Simulation summary

- Sn2SiGe3 (P3m1), substitutional Al impurity at the Sn site (next to 3 Ge and 1 Sn), 1 in 12: DFT-PBE lattice constant a 4.187 Å, lattice constant c 21.15 Å, mean distance from the doped site to its 4 nearest neighbours 2.524 Å, change in volume per atom -1.575 %
- MgZn2O3 (I-4m2), under -2.4% of biaxial strain in the (001) plane: DFT-PBEsol lattice constant a 3.160 Å, lattice constant c 14.00 Å
- WNb (Cmmm): DFT-PBE lattice constant a 3.236 Å, lattice constant b 4.559 Å, lattice constant c 4.585 Å, density 13.59 g/cm³, mean distance to the nearest neighbour 2.795 Å, shortest distance between two atoms 2.795 Å
- ScInO3 (R-3): DFT-PBE lattice constant a 5.474 Å, lattice constant c 14.58 Å
- ordered InTe0.5Se0.25S0.25 (P3m1), substitutional Br impurity at the Se site, 1 in 4: PBE+D3(BJ) lattice constant a 4.185 Å, lattice constant c 16.89 Å, mean distance from the doped site to its 3 nearest neighbours 2.874 Å, change in volume per atom 1.307 %
- CaCo2As2 (I4/mmm): DFT-PBEsol lattice constant a 3.952 Å, lattice constant c 10.10 Å [lab value: c = 10.273 Å (ThCr2Si2-type collapsed tetragonal, x-ray diffraction)]
- TaWMoN3 (P3m1), substitutional Zr impurity at the W site, 1 in 4: DFT-PBEsol lattice constant a 2.900 Å, lattice constant c 8.547 Å, mean distance from the doped site to its 6 nearest neighbours 2.240 Å, change in volume per atom 1.309 %
- Ge2Si7C3 (Cm), Bi substituting for Ge (4-fold site), 1 in 6: DFT-r2SCAN lattice constant a 13.00 Å, lattice constant b 3.524 Å, lattice constant c 8.601 Å, mean distance from the doped site to its 4 nearest neighbours 2.568 Å, change in volume per atom 2.270 %